Computed values

r²SCAN predicts that La3Au4In7 in C2/m, monoclinic has a volume per atom of 24.4 Å3/atom. r²SCAN predicts that CeZr11O24 in Cm has a volume per atom of 11.5 Å3/atom. HSE06 gives MnSnTeO6 in P321, trigonal a volume per atom of 12.0 Å3/atom. r²SCAN gives Na7Sr8Mn8CoH48 in P1 a volume per atom of 11.2 Å3/atom. r2SCAN+rVV10 predicts that SiF4 in I-43m has a volume per atom of 14.4 Å3/atom. In the lab, it shows a volume of 15.83 Å³/atom (diffraction). r²SCAN predicts that Sc6Pd7Al16 in Fm-3m, cubic has a volume per atom of 16.5 Å3/atom. r2SCAN+U gives Ni16Sn15AsO48 in R3, rhombohedral a volume per atom of 11.1 Å3/atom. r2SCAN+U gives Y5V2O12 in P-1, triclinic a volume per atom of 12.7 Å3/atom.